First-principles data

- ordered AlAs₀.₅Sb₀.₅(11-20) slab (No. 156), 10.4 Å slab: HSE12 electron affinity 3.64 eV
- MgCdZnS3 (P63mc), (10-10) surface, 3.4 Å film: EV93 electron affinity 3.06 eV
- InGaBSb3 (Imm2), (100) surface, 4.1 Å film: sX-LDA (remark: doubtful: this k-mesh is coarse for a metal) electron affinity 4.16 eV
- Ga₂AlPAs₂(010) slab (No. 44), 17.8 Å slab: MS2 electron affinity 4.25 eV
- K2TlPO4 (Imm2), (100) surface, 5.7 Å film: r2SCAN electron affinity 0.32 eV
- Al₂Si₂P₃Br₃ (No. 157), 2D slab, 4 ML: LDA (remark: doubtful) electron affinity 4.48 eV
- SiTe₂ (No. 14), 2D slab, 2 ML: r2SCAN+rVV10 electron affinity 3.95 eV
- MgNiO₃(0001) slab (No. 148), 9.0 Å slab: HSE06 electron affinity 5.74 eV
- Cu2HgSiS2Se2 (Fmm2), (110) surface, 11.1 Å film: HSE06 electron affinity 5.25 eV
- ordered MoSe₀.₅Te₁.₅ (No. 8), 2D slab, 2 ML: HSE06 (remark: doubtful) electron affinity 4.18 eV
- Tl₃OAt(10-10) slab (No. 194), 12.4 Å slab: HSE06 electron affinity 3.18 eV
- MgB₄(001) slab (No. 62), 7.4 Å slab: r2SCAN electron affinity 3.64 eV
- YSO(110) slab (No. 64), 7.7 Å slab: HISS+SOC electron affinity 1.89 eV
- K₂CdSnS₄(001) slab (No. 121), 6.7 Å slab: r2SCAN+D3(BJ) electron affinity 5.75 eV
- Sn₂Se₃(010) slab (No. 62), 6.0 Å slab: PBEsol (remark: doubtful: the cells may differ in a second way, such as a distortion that only some of them made, so their differences needn't come from the stated change) electron affinity 4.41 eV
- ordered Ga₀.₅Al₀.₅Bi(11-20) slab (No. 160), 4.5 Å slab: r2SCAN electron affinity 3.64 eV
- CaAgSb(010) slab (No. 62), 6.8 Å slab: HSE06 electron affinity 3.54 eV
- InAl3BAs5 (R3m), (11-20) surface, 3.9 Å film: r2SCAN electron affinity 3.73 eV
- ordered Ba₀.₅Ca₀.₅Te₂(100) slab (No. 125), 3.4 Å slab: N12 electron affinity 3.40 eV
- CsMgBr₃(10-10) slab (No. 194), 13.1 Å slab: MS-PBEl electron affinity 0.99 eV
- ordered Cd₀.₂₅Zn₀.₇₅Te(11-20) slab (No. 160), 4.4 Å slab: PBEsol electron affinity 3.12 eV
- ordered In₀.₅Al₀.₅P₀.₅Sb₀.₅(010) slab (No. 9), 4.2 Å slab: r2SCAN electron affinity 3.59 eV
- Cu₂HfS₃(100) slab (No. 11), 12.1 Å slab: r2SCAN electron affinity 4.33 eV
- In₄NP₂As(010) slab (No. 8), 8.0 Å slab: PBEsol electron affinity 4.37 eV
- ordered In₀.₈Ga₀.₂As₀.₂Sb₀.₈(100) slab (No. 119), 4.5 Å slab: vdW-DF-cx electron affinity 3.81 eV
- cotunnite PbCl₂(001) slab, 10.0 Å slab: TPSS electron affinity 4.15 eV
- Sn3O4 (Pbam), (100) surface, 10.9 Å film: PBEsol electron affinity 4.31 eV
- M-type GdTaO₄(010) slab (No. 15), 11.0 Å slab: PBEsol electron affinity 4.48 eV
- CrTe₂I (No. 12), 2D slab, 2 ML: r2SCAN+rVV10 electron affinity 4.55 eV
- ZrSe₂ (No. 187), 2D slab, 1 monolayer: rev-vdW-DF2 electron affinity 5.71 eV; vs lab value: ZrSe2 (P-3m1): electron affinity 5.02 eV ((001) face, photoemission threshold minus known band gap)
- MgCu₂Se₂(11-20) slab (No. 166), 3.9 Å slab: r2SCAN+D3(BJ)-ATM electron affinity 3.36 eV
- PbSnTe₂(11-20) slab (No. 166), 4.5 Å slab: PBEsol electron affinity 3.74 eV